Compound & Symmetry & System & Functional & Volume [Å³/atom] & observed \\
\hline
ZnHfS$_2$O & Cc, No. 9 & - & MACE-MPA-0 (machine-learned potential) & 17.6 & - \\
AgHS & Aem2, No. 39 & (100) biaxial strain, ε = -0.75% & rVV10 & 18.8 & - \\
Cs$_2$Cd$_2$SnTe$_4$ & C2/m, No. 12 & -3% uniaxial deformation along [100] & MACE-MPA-0 (machine-learned potential) & 39.7 & - \\
MoTaSe$_4$ & P$\bar{6}$m2, No. 187 & - & LDA & 20.2 & - \\
delta-WN & - & (10$\bar{1}$0) biaxial strain, ε = +2% & HSE06 & 10.3 & unstrained WN (P-6m2): volume = 10.23 Å³/atom (diffraction) \\
CdZn3S4 & P-4m2 & - & PBEsol & 20.5 & - \\
GeSi$_3$ & P2/m, No. 10 & - & PBEsol & 20.6 & - \\
TiIrZnAl & F$\bar{4}$3m, No. 216 & -3% uniaxial deformation along [111] & r2SCAN & 14.1 & - \\
GaAl$_2$N$_3$ & Immm, No. 71 & (010) biaxial strain, ε = +1.5% & r2SCAN & 8.8 & - \\
PdAgZn & I4mm, No. 107 & - & r²SCAN+rVV10 & 14.9 & - \\
BaPbSe$_2$ & P4/mmm, No. 123 & - & PET-OMat-S (machine-learned potential) & 33.8 & - \\
SrYAl$_4$ & F$\bar{4}$3m, No. 216 & - & r²SCAN+SOC & 21.6 & - \\
MgZnO$_2$ & R3m, No. 160 & -3% uniaxial deformation along [11$\bar{2}$0] & rigid-ion Morse (force field) & 11.8 & - \\
TiIrCoAl & F-43m & at 12 GPa & SevenNet-l3i5 (machine-learned potential) & 12.9 & - \\
La$_2$InGe$_3$Al$_4$ & Amm2, No. 38 & - & HSE06 & 21.5 & - \\
BeS & P-3m1 & - & SevenNet-l3i5+D3(BJ) (machine-learned potential) & 15.2 & - \\
CdGaSbS & R3m & - & PBEsol & 26.7 & - \\
YPd & Cmcm & -1.2% uniaxial strain along [010] & MEAM (force field) & 21.6 & - \\
IrCuMg4 & P4/mmm & - & BLYP & 21.2 & - \\
Zn5S3Te2 & Imm2 & - & PBEsol & 22.4 & - \\
La$_3$ScSe$_4$O$_4$ & C2, No. 5 & - & r2SCAN & 19.7 & - \\
Na$_2$CuSnCl$_6$ & R3, No. 146 & - & r²SCAN+SOC & 23.9 & - \\
A15 Ta$_3$Au & Pm$\bar{3}$n, No. 223 & - & HSE12 & 17.7 & volume = 17.78 Å³/atom (diffraction) \\
ZrTaAg & P4/nmm, No. 129 & - & HISS+SOC & 19.3 & - \\